{"compound": "Cd2OS", "space_group": "Cm", "method": "PBEsol", "average volume per atom [Å^3/atom]": 20}
{"compound": "In2O3", "space_group": "C2/m", "method": "r2SCAN", "average volume per atom [Å^3/atom]": 13, "experiment": "In2O3 (R-3c): volume = 12.61 Å³/atom (diffraction)"}
{"compound": "Sr3MgIn", "space_group": "Cmcm", "method": "PBEsol", "average volume per atom [Å^3/atom]": 37}
{"compound": "TaVCuPtPd12", "space_group": "Immm", "method": "r2SCAN", "average volume per atom [Å^3/atom]": 15}
{"compound": "Zr3FeN", "space_group": "Cmcm", "method": "PET-OMat-S (machine-learned potential)", "average volume per atom [Å^3/atom]": 16}
{"compound": "Ba6Sc3AlO12", "space_group": "Amm2", "method": "r2SCAN", "average volume per atom [Å^3/atom]": 16}
{"compound": "MgZn2SSe2", "space_group": "Imm2", "method": "PET-OMat-S+D3(BJ) (machine-learned potential)", "average volume per atom [Å^3/atom]": 23}
{"compound": "ScAl2In3N6", "space_group": "P31m", "method": "MS2", "average volume per atom [Å^3/atom]": 14}
{"compound": "LaGa3Al4O12", "space_group": "Cm", "method": "HSE06", "average volume per atom [Å^3/atom]": 12}
{"compound": "Cd2SnSe4", "space_group": "Fmm2", "method": "PBEsol", "average volume per atom [Å^3/atom]": 29}
{"compound": "Ca2HgO3", "space_group": "Immm", "method": "MACE-MPA-0 (machine-learned potential)", "average volume per atom [Å^3/atom]": 14}
{"compound": "BaMg6Ag4", "space_group": "P-6m2", "method": "PBEsol", "average volume per atom [Å^3/atom]": 22}